First-principles data

trigonal InAl2As3 (space group P3m1) by PET-MAD-S 1.6 (machine-learned potential) → c44 30.12 GPa
hexagonal MoReS4 (space group P-6m2) by rev-vdW-DF2 → E_f -0.7 eV atom⁻¹
trigonal Mo4S3Se5 (space group P3m1), P3m1 site ordering, fraction of unlike pairs = 30% by PBE+D3(BJ) → theoretical density 6.458 g/cc, average nearest-neighbor distance ⟨d_NN⟩ 2.465 Å, a-axis length 3.228 Å, lattice parameter c 24.93 Å
Ge3SiO8 (space group C2/m), +1.5% uniaxial strain along [100] by PET-OMat-S+D3(BJ) (machine-learned potential) → strain energy 1.195 meV per atom, axial stress under uniaxial loading (tensile positive) 2.841 GPa
Nb2Mo5 (space group Fmmm), +1% uniaxial strain along [100] by GGA-PBEsol → distance from Mo to its farthest first-shell neighbor 3.196 Å, average strain perpendicular to the loading direction -0.265 %
AgO4I (space group I-42m), +2% biaxial strain in the (001) plane, other dimensions held by PBE+D3(BJ) (remark: without LO-TO splitting) → highest phonon wavenumber at q = 0 (without LO–TO splitting) 760 cm^-1
Mo4S3Se4Te (space group P3m1) by GFN1-xTB (tight binding) (remark: doubtful: it relaxed to a cell whose proportions differ from the given one's by over 8%; without LO-TO splitting) → highest phonon wavenumber at q = 0 (without LO–TO splitting) 396 cm^-1
YSc2InN4 (space group I4/mmm), -2.4% uniaxial strain along [110], other dimensions held by GGA-PBE → conduction-band effective mass 0.32 m0
monoclinic BiPb2TaO6 (space group C2/m) by GGA-PBEsol → hole effective mass m_h* harmonically averaged over directions 0.472 m0
In2CS (space group P3m1) by HSE → calculated E_gap 0.3 eV
tetragonal NaBr2F (space group P4/mmm), under 1 GPa by r2SCAN+D4 → calculated smallest direct gap 0.940 eV
cubic ZrCd3 (space group Pm-3m) by PET-MAD-S 1.6 (machine-learned potential) → shear modulus (VRH average) 21.40 GPa, Young's modulus (Voigt–Reuss–Hill average) 58.39 GPa, c11 78.90 GPa, c12 67.86 GPa, c44 48.05 GPa, Poisson's ratio (Voigt–Reuss–Hill average) 0.364
Ag2SnSi (space group Pmn21) by r²SCAN → V/N 20 Å3/atom
cubic Mg3Y2As4 (space group P-43m), (001)-plane biaxial strain: +1.5%, cell clamped out of plane by mBJ → hole effective mass m_h* harmonically averaged over directions 0.618 m0
orthorhombic KNi2F7 (space group Cmmm) by PBE+U → a-axis length 6.194 Å, cell length b 10.27 Å, lattice parameter c 3.899 Å
rhombohedral MgMnTi2O6 (space group R3) by r²SCAN → maximum atom-resolved spin moment 4.470 μB
orthorhombic FePtAuNi (space group Pmmm), fixed FePtPdNi cell by r²SCAN → DOS within ~0.2 eV of E_F 0.675 states/eV per atom, Fermi velocity averaged over the Fermi surface 3.177 10⁵ m/s, spin polarization near the Fermi level -67.40 %, maximum atom-resolved spin moment 3.392 μB
K5LiSe3 (space group P-62m) by GGA-PBEsol (remark: without LO-TO splitting) → highest phonon wavenumber at q = 0 (without LO–TO splitting) 397 cm^-1
3R-molybdenum(IV) selenide (space group R3m), (0001)-plane biaxial strain: +1.5%, cell clamped out of plane by LDA (VWN) → hole effective mass m_h* harmonically averaged over directions 0.806 m0 [lab value: MoSe2 (phase not stated): hole mass = 0.75 m_e (monolayer, spin-resolved, heavier of two spin-split valence bands)]
GeSb2S4, sheet by LDA (remark: doubtful) → E_vac − E_CBM 6.2 eV
monoclinic MgZn2O3 (space group Cm), Cm site ordering, fraction of unlike pairs = 50% by MACE-MPA-0+D3(BJ) (machine-learned potential) → E − E(Cm order, 44% unlike pairs) -0.545 meV per atom
AgAlMo2O8 (space group P2), -1.5% biaxial strain in the (001) plane by MACE-MPA-0 (machine-learned potential) → V/N 12 Å3/atom
tetragonal Ag2AlGaSe4 (space group I-4) by LDA (remark: without LO-TO splitting) → highest phonon wavenumber at q = 0 (without LO–TO splitting) 348 cm^-1
orthorhombic Ta3CN2 (space group Amm2), ε_[100] = +2.4%, uniaxial by GGA-PBEsol (remark: doubtful: the average over energy may be far from the value at the Fermi level itself, and can even change the other way) → DOS within ~0.2 eV of E_F 0.227 states/eV per atom
tetragonal germanium oxide, (001)-plane biaxial strain: +1%, cell clamped out of plane by GGA-PBEsol → frequency of the lowest Γ-point optical mode (negative values denote imaginary frequencies) 156.4 cm^-1, one-third of the trace of the high-frequency dielectric tensor 4.498, directionally averaged long-wavelength refractive index 2.121 [lab value: unstrained GeO2 (P42/mnm): electronic permittivity = 4.1 (in the basal plane); unstrained GeO2 (tetragonal, rutile, P42/mnm): refractive index = 2.05]
tetragonal copper(II) oxide (space group P42/mmc), (001)-plane biaxial strain: +1.5%, cell clamped out of plane by GGA-PBE → DOS within ~0.2 eV of E_F 0.562 states/eV per atom, Fermi velocity averaged over the Fermi surface 2.942 10⁵ m/s, strain energy 3.977 meV per atom, avg. in-plane stress (+ = tension) 3.875 GPa
CdZnCl4, ultrathin sheet, +2% in-plane biaxial strain by HSE → ionization energy 8.9 eV
zinc-blende beryllium selenide, ε_[110] = -1%, uniaxial by HSE06@PBE → calculated smallest direct gap 5.420 eV [lab value: unstrained BeSe (zincblende, F-43m): smallest direct gap = 5.5 eV (direct gap at zone centre)]
trigonal GeSi4C5 (space group P3m1) by optB88-vdW → conduction-band effective mass 0.34 m0
InGaSTe2, sheet by GGA-PBEsol → average nearest-neighbor distance ⟨d_NN⟩ 2.718 Å, vertical height h between the lowest and highest atoms 6.717 Å, a-axis length 3.879 Å, mean bond length between the Ga site and its 3 nearest neighbours 2.462 Å
monoclinic MnFe4Pt2Pd3 (space group Pm), fixed MnFe4Pt2Ni3 cell by GGA-PBE → net magnetic moment μ 1.6 μB/atom
cubic tungsten(IV) oxide (space group Fm-3m) by PBE+D3(BJ) → bulk elastic modulus 310 GPa